DFT results

Formula  Space group  System  Method  Remark  Result  lab value
HfTaNbC3  P3m1  uniaxially strained by -3% along [0001]  MACE-MPA-0 (machine-learned potential)  -  atomic volume 11.5 Å³/atom  -
B1 SrO  -  -  GLLB-SC  -  computed energy band gap 6.95 eV  band gap 5.7 eV
ordered InP0.375As0.625  Pm  Pm-type order, 50% pairs of dissimilar atoms  DFT (LDA)  doubtful: it includes the strain energy of another functional's geometry  E_rel (reference: Pm ordering, 46% unlike pairs) -1.543 meV per atom  -
ScZn2Se3F  P-6m2  -  PET-MAD-S 1.6 (machine-learned potential)  -  E_form -1.51 eV/atom  -
Suzuki phase Li6MgF8  -  under biaxial strain of +2% in the (110) plane  DFT-PBEsol  -  electron effective mass 0.74 m0  -
NaNb4O5F  P4/mmm  -  DFT-PBEsol  -  DOS within ~0.4 eV of E_F 0.237 states/eV per atom  -
ScLaTiAlO6  R3  -  SevenNet-l3i5 (machine-learned potential)  -  E_form -3.14 eV/atom  -
Cd5ZnTe6  P3m1  under biaxial strain of +2.25% in the (11-20) plane  PET-OMAD-S (machine-learned potential)  -  atomic volume 34.0 Å³/atom  -
ordered Hf0.5Zr0.5S2  P4/mmm  -  DFT-PBE  -  atomic volume 20.2 Å³/atom  -
Na2PdI6  I4/mmm  -  DFT-r2SCAN  -  atomic volume 37.1 Å³/atom  -
LiNiP2O7  C2  -0.8% biaxial strain in the (100) plane  DFT-PBEsol  -  DOS within ~0.4 eV of E_F 0.241 states/eV per atom; spin polarization near the Fermi level 43.04 %; highest spin moment of any atom 0.813 μB; ΔE vs. the undeformed cell 0.855 meV per atom; mean in-plane stress σ_∥ (positive = tensile) -1.838 GPa  -
Ba3Ti2SnO9  Cmmm  +1.5% biaxial (010) strain at constant perpendicular cell length  rigid-ion Morse (force field)  -  ΔE vs. the undeformed cell 6.880 meV per atom; mean in-plane stress σ_∥ (positive = tensile) 5.364 GPa  -